First-principles data

r²SCAN+rVV10 predicts that Ac3Ni4Si4 (I4/mmm) has an average volume per atom of 21 Å³/atom. r²SCAN+rVV10 predicts that Na2SrCaAs2 (P4/nmm) has an average volume per atom of 26 Å³/atom. r²SCAN gives RbGaF4 (Pmmn) an average volume per atom of 15 Å³/atom. PBE gives IrSi (Cmcm) an average volume per atom of 14 Å³/atom. As measured, IrSi (Pnma) has a volume of 13.99 Å³/atom (diffraction). r²SCAN predicts that Ca3Y3Pd6H (R3) (without spin polarization) has an average volume per atom of 21 Å³/atom. r²SCAN gives LaY2Ni9 (R-3m) an average volume per atom of 14 Å³/atom. HSE06 predicts that CaInI3 (Cmcm) has an average volume per atom of 41 Å³/atom. r²SCAN predicts that chalcopyrite CuAlS2 (I-42d) has an average volume per atom of 18 Å³/atom. As measured, it has a volume of 18.57 Å³/atom (diffraction). r²SCAN predicts that InOCl (Pmmn) has an average volume per atom of 20 Å³/atom. r²SCAN+rVV10 gives half-Heusler ZrPdBi an average volume per atom of 23 Å³/atom. PBE gives YPt (Pm-3m) an average volume per atom of 21 Å³/atom. r²SCAN+rVV10 predicts that SrCCl (P-3m1) has an average volume per atom of 35 Å³/atom. r²SCAN+rVV10 gives Ra2Pt (Fm-3m) an average volume per atom of 40 Å³/atom. r²SCAN+rVV10 predicts that Ca2RuSi (P4/nmm) has an average volume per atom of 26 Å³/atom. r²SCAN gives NiAs-type BaO an average volume per atom of 21 Å³/atom. r²SCAN predicts that LaNi2Be2 (I4/mmm) has an average volume per atom of 15 Å³/atom.